Q: What does a learned potential, at 300 K with vibrations, on a structure that the potential relaxed and DFT didn't give for LiTi3N4 [Cmmm]?
A: The volume at 300 K from a machine-learned potential including vibrational effects is 9.31 A^3/atom.

Q: What does a learned potential, at 300 K with vibrations, on a structure that the potential relaxed and DFT didn't give for boron oxide-I?
A: The volume at 300 K from a machine-learned potential including vibrational effects is 9.07 A^3/atom.
When it is measured, the volume is 9.05 Å³/atom (diffraction).

Task: estimate the a learned potential, at 300 K with vibrations, on a structure that the potential relaxed and DFT didn't result for CoPdAl2 [Fm-3m].
Answer: volume at 300 K from a machine-learned potential including vibrational effects 13.03 A^3/atom

Q: What does a learned potential, at 300 K with vibrations, on a structure that the potential relaxed and DFT didn't give for Sc2Cd3Ge3S12 [P312, no. 149]?
A: The volume at 300 K from a machine-learned potential including vibrational effects is 29.65 A^3/atom.

Q: What does a learned potential, at 300 K with vibrations, on a structure that the potential relaxed and DFT didn't give for YGeSbO6 [P312]?
A: The volume at 300 K from a machine-learned potential including vibrational effects is 12.02 A^3/atom.

Q: What does a learned potential, at 300 K with vibrations, on a structure that the potential relaxed and DFT didn't give for Pm3Pd20Ge6 [Fm-3m]?
A: The volume at 300 K from a machine-learned potential including vibrational effects is 16.42 A^3/atom.

Task: estimate the a learned potential, at 300 K with vibrations, on a structure that the potential relaxed and DFT didn't result for SnNi4MnMgGe [F-43m, no. 216].
Answer: volume at 300 K from a machine-learned potential including vibrational effects 13.30 A^3/atom

Q: What does a learned potential, at 300 K with vibrations, on a structure that the potential relaxed and DFT didn't give for TaON [P21/c]?
A: The volume at 300 K from a machine-learned potential including vibrational effects is 10.65 A^3/atom.
As measured, TaON (C2/m) has a volume of 13.51 Å³/atom (diffraction).